Calculated properties

- La1 Li1 O1 Te1 [P4/nmm]: r2SCAN volume per atom 22 Å³/atom
- P2 Se6 Zn2 [P-1]: vdW-DF3-opt2 volume per atom 24 Å³/atom
- B1 Ca1 N1 Ni1 [P4/nmm]: r2SCAN+rVV10 volume per atom 12 Å³/atom
- Ga2 P4 Zn1 [Pna21]: r2SCAN volume per atom 20 Å³/atom
- Cu2 S4 Ta1 Tl1 [Ama2]: r2SCAN+rVV10 volume per atom 23 Å³/atom; vs expt.: volume = 23.07 Å³/atom (diffraction)
- Al1 Mg1 Pt4 Si1 [P4/mmm]: PBEsol volume per atom 15 Å³/atom
- ScNb2C2 [R-3m]: r2SCAN volume per atom 14 Å³/atom
- As2 Nb1 [C2/m]: r2SCAN+rVV10 volume per atom 18 Å³/atom; vs expt.: volume = 18.01 Å³/atom (295 K, diffraction)
- Cs2 Si1 Te4 Zn1 [Imm2]: r2SCAN+rVV10 volume per atom 40 Å³/atom
- In1 S4 Si1 Tl1 [I222]: r2SCAN+rVV10 volume per atom 26 Å³/atom; vs expt.: In1 S4 Si1 Tl1 (Pnma): volume = 26.02 Å³/atom (diffraction)
- Au2 Ba1 Po2 [Imm2]: r2SCAN+rVV10 volume per atom 37 Å³/atom
- Co1 Nb4 P1 [P4/mcc]: r2SCAN+rVV10 volume per atom 16 Å³/atom; vs expt.: volume = 15.58 Å³/atom (diffraction)
- Br2 F2 Hg1 Rb2 [I4/mmm]: r2SCAN+rVV10 volume per atom 26 Å³/atom
- B1 C1 Nb4 S2 [P-3m1]: r2SCAN volume per atom 14 Å³/atom
- Al2BP3O12 [C2]: r2SCAN volume per atom 13 Å³/atom
- Mg1 Te1 Zr2 [Fm-3m]: r2SCAN+rVV10 volume per atom 22 Å³/atom
- Al1 As2 Cs2 Rb1 [Ibam]: r2SCAN+rVV10 volume per atom 35 Å³/atom
- Ca1 Cd1 Li1 [Imm2]: PBEsol volume per atom 25 Å³/atom
- Cl1 N1 Zn2 [Ima2]: r2SCAN+rVV10 volume per atom 17 Å³/atom
- B1 Co1 Nb1 [Pnma]: r2SCAN volume per atom 11 Å³/atom
- AgScS2 [I41md]: r2SCAN volume per atom 20 Å³/atom
- O3 Pb1 Te1 [Cc]: r2SCAN volume per atom 18 Å³/atom; vs expt.: O3 Pb1 Te1 (C2/c): volume = 17.79 Å³/atom (diffraction)
- Bi1 Br1 S1 [Pnma]: HSE06+D3 volume per atom 26 Å³/atom; vs expt.: volume = 26.00 Å³/atom (diffraction)
- NaCa(CN2)(N3) [P2/m]: r2SCAN volume per atom 14 Å³/atom